compound & symmetry & case & theory & remark & result & experimental value \\
\hline
MoP (molybdenum monophosphide) & Pnma, #62 & - & AM05 & doubtful: it includes the strain energy of another functional's geometry & formation energy -0.67 eV per atom & - \\
NbWB$_4$ & R$\bar{3}$m, #166 & 2:2 superlattice & MACE-MPA-0 (machine-learned potential) & - & bulk modulus 315 GPa & - \\
Pd$_6$AlIn & Fm$\bar{3}$m, #225 & 1:1 superlattice & OFR2 & - & volume 15.0 Å³ per atom & - \\
AgAuC$_2$O$_6$ & R$\bar{3}$, #148 & 1:1 superlattice & SevenNet-l3i5 (machine-learned potential) & - & volume 12.4 Å³ per atom & - \\
Cu3Au-type Ni$_3$Sn & - & - & DFT-PBEsol & - & formation energy -0.24 eV per atom & Ni3Sn (P63/mmc): formation enthalpy -97.3 kJ/mol (298 K) \\
MgLuAu2Zn2 & P-3m1 & - & vdW-DF-cx & - & density of states within about 0.4 eV of the Fermi level 0.415 states/eV per atom & - \\
2H-NbS2 & P63/mmc & - & DFT (LDA) & doubtful: it includes the strain energy of another functional's geometry & formation energy -1.19 eV per atom & NbS2 (phase not stated): formation enthalpy -1.23 eV/atom (298.15 K) \\
BaSrMg$_2$P$_2$H$_2$ & P3m1, #156 & 1:1 superlattice & DFT-r2SCAN & - & mean electron effective mass 0.44 electron masses & - \\
Cs$_2$NiRhS$_4$ & P2/m, #10 & 3:3 superlattice & DFT-r2SCAN & - & volume 22.3 Å³ per atom & - \\
Ti2ON & P4/mmm & - & DFT-r2SCAN & - & formation energy -2.27 eV per atom & - \\
Mn$_2$FeIr$_2$CoAlGa & P$\bar{4}$m2, #115 & 2:2 superlattice & DFT-PBEsol & - & formation energy -0.32 eV per atom & - \\
TaNbN$_2$ & Pmm2, #25 & 2:2 superlattice & SevenNet-0 (machine-learned potential) & - & formation energy -0.94 eV per atom & - \\
VCoSiGe & P21/m & 2 + 2 superlattice & DFT (LDA) & doubtful: it includes the strain energy of another functional's geometry & formation energy -0.38 eV per atom & - \\
LaZr$_2$Pd$_2$ & I4/mmm, #139 & - & DFT-r2SCAN & - & volume 23.6 Å³ per atom & - \\
Y$_3$AsTe$_2$ & P$\bar{3}$m1, #164 & - & DFT-r2SCAN & - & volume 27.7 Å³ per atom & - \\
CuIrAl4 & Pmmn & 2 + 2 superlattice & HSE12s & - & theoretical band gap 0.00 eV & - \\
La$_2$Cu$_2$Zn$_4$SiGe & Pmm2, #25 & 1:1 superlattice & DFT-r2SCAN & - & formation energy -0.49 eV per atom & - \\
Mn$_2$Co$_2$SiGe & P$\bar{6}$m2, #187 & 1:1 superlattice & PBEsol+DMFT & - & largest lasting moment of a d shell in the paramagnet 2.545 μB; largest instantaneous moment of a d shell 2.950 μB & - \\
LaYC$_4$ & P4/nmm, #129 & 2:2 superlattice & DFT-PBEsol & - & density of states within about 0.4 eV of the Fermi level 0.298 states/eV per atom & - \\
Hf$_2$Zr$_2$FeCoNi$_2$ & Amm2, #38 & 1:1 superlattice & DFT-HSE06 & - & theoretical band gap 0.00 eV & - \\
Ba$_2$Co$_3$Rh$_3$Pb$_4$ & P6/mmm, #191 & 1:1 superlattice & PBEsol+SOC & doubtful & net magnetic moment 0.10 μB per atom & - \\
Zr$_3$Ta$_3$AlIr & R3, #146 & 1:1 superlattice & WC & doubtful: it includes the strain energy of another functional's geometry & formation energy -0.30 eV per atom & - \\
L12 titanium trialuminide & Pm$\bar{3}$m, #221 & - & rev-vdW-DF2 & - & volume 15.6 Å³ per atom & - \\
Cd$_3$Zn$_3$Se$_2$Te$_4$ & Pm, #6 & - & PET-MAD-S 1.6 (machine-learned potential) & - & volume 29.6 Å³ per atom & - \\
NbPt3 & I4/mmm & - & DFT-r2SCAN & - & formation energy -0.71 eV per atom & - \\
SrYLuH8 & Pmm2 & 2 + 2 superlattice & DFT-r2SCAN & - & volume 14.2 Å³ per atom & - \\
ZrNiCuAl & P$\bar{3}$m1, #164 & - & PET-OMat-S (machine-learned potential) & - & elastic constant C44 58.55 GPa; Poisson's ratio (Hill average) 0.298; longitudinal speed of sound in a polycrystal 5.700 km/s; transverse speed of sound in a polycrystal 3.057 km/s; elastic Debye temperature 411.5 K & - \\
NiPtAl4 & Pmmn & 2 + 2 superlattice & DFT-r2SCAN & - & density 6.248 g/cm³; mean distance to the nearest neighbour 2.451 Å; lattice constant a 4.076 Å; lattice constant b 5.778 Å; lattice constant c 8.163 Å; mean distance from Pt to its 8 nearest neighbours 2.547 Å & - \\
BaAt$_2$ & P$\bar{3}$m1, #164 & - & HSE06+D3 & - & density 5.495 g/cm³; mean distance to the nearest neighbour 3.536 Å; lattice constant a 5.177 Å; lattice constant c 7.256 Å; mean distance from Ba to its 6 nearest neighbours 3.536 Å & - \\
MnRhCoAl & F$\bar{4}$3m, #216 & - & DFT-PBEsol & - & formation energy -0.47 eV per atom & - \\
BaSr$_3$In$_4$As$_4$ & I4mm, #107 & - & DFT (LDA) & - & density of states within about 0.4 eV of the Fermi level 0.325 states/eV per atom & - \\
delta-hafnium mononitride & - & - & SCAN & - & formation energy -1.96 eV per atom & formation enthalpy -374 kJ/mol (298 K) \\